Calculated properties

We ran GW (G₀W₀@PBE) on ordered Ga0.5Al0.5As (P-4m2) and found that its computed min. direct gap is 1.794 eV.

We ran HSE06 on Y2CuAgO4 (P-6m2) and found that its computed min. direct gap is 3.894 eV, its polycrystalline shear modulus in the Voigt-Reuss-Hill approximation is 35.66 GPa, its polycrystalline Young's modulus (Hill) is 97.19 GPa, its single-crystal elastic constant C11 is 186.5 GPa, its single-crystal elastic constant C12 is 61.93 GPa and its single-crystal elastic constant C13 is 79.07 GPa.

When Na2SiS3 (C2/m) is calculated with PBEsol, the computed min. direct gap is 2.454 eV.

When Ga2BN3 (Imm2) (at 10 GPa) is calculated with HSE06, the computed min. direct gap is 4.386 eV and the reciprocal of the direction-averaged inverse hole effective mass is 0.510 m₀.

We ran PBEsol+D3 on LiAlSiGeO6 (P2) (+0.5% biaxial strain in the (010) plane) and found that its computed min. direct gap is 4.558 eV.

When SbAs5S3Se6 (Cm) (+3% uniaxial strain along [100]) is calculated with LDA, the computed min. direct gap is 0.503 eV.

We ran HSE06+D3(BJ) on C6H22Cl4N2Sn (P-1) and found that its computed min. direct gap is 5.724 eV.

When Pb2SnMgTe4 (R-3m) is calculated with HSE06, the computed min. direct gap is 0.941 eV.

We ran evGW@r2SCAN on 8H-ZnS (started as P63mc) and found that its computed min. direct gap is 3.859 eV. In the lab, ZnS (P63mc) shows a band gap of 3.83 eV (8H).

We ran SCAN0 on BaScAgSe3 (P21/m) (-0.8% biaxial strain in the (001) plane) and found that its computed min. direct gap is 2.488 eV.

We ran revM11 on C7H9NO2S (P1) (+1.5% biaxial strain in the (100) plane) and found that its computed min. direct gap is 10.62 eV.

We ran LDA on YBr3 (Pmmn) and found that its computed min. direct gap is 3.090 eV.

We ran HSE06@PBE on GeSiO4 (P-421m) (+0.8% biaxial strain in the (001) plane) and found that its computed min. direct gap is 4.993 eV.

We ran HSE06 on Y2Pd2O5 (P42/m) and found that its computed min. direct gap is 3.240 eV.

We ran r2SCAN on rutile-type ZrO2 and found that its computed min. direct gap is 4.102 eV. Measurements on ZrO2 (monoclinic, P21/c) find a smallest direct gap of 5.3 eV (electron energy loss spectroscopy).

When ZnSeO4 (I41/a) (+1.5% uniaxial strain along [100], other dimensions held) is calculated with HSE06+D3(BJ), the computed min. direct gap is 4.293 eV and the median photon energy of the optical transitions is 11.28 eV.

When orpiment (As2S3) (P21/c) (-3.6% uniaxial strain along [001], other dimensions held) is calculated with revM11, the computed min. direct gap is 7.937 eV. As measured, unstrained As2S3 (phase not stated) has a smallest direct gap of 2.9 eV (single crystal, 10 K, strong direct-transition edge, optical absorption).

When Mo2VReTe8 (Imm2) (+2% biaxial strain in the (010) plane) is calculated with HSE06, the computed min. direct gap is 1.011 eV.

When NaLi2AcBi2 (P-3m1) is calculated with WC, the computed min. direct gap is 0.832 eV.

We ran HSE06 on CdZn3Se3Te (Imm2) and found that its computed min. direct gap is 1.467 eV.

When CeNF (R-3m) is calculated with HSE06, the computed min. direct gap is 2.260 eV and the reciprocal of the direction-averaged inverse hole effective mass is 1.207 m₀.

When C5H4P2O3Se2 (P-1) (at 2 GPa) is calculated with GW (G₀W₀@r2SCAN), the computed min. direct gap is 3.157 eV.

When Cu2HgTiS4 (I-42m) (+2.25% uniaxial strain along [100]) is calculated with MS2, the computed min. direct gap is 0.605 eV.

We ran PBEsol on BaGe3S4 (Cmmm) and found that its computed min. direct gap is 0.452 eV.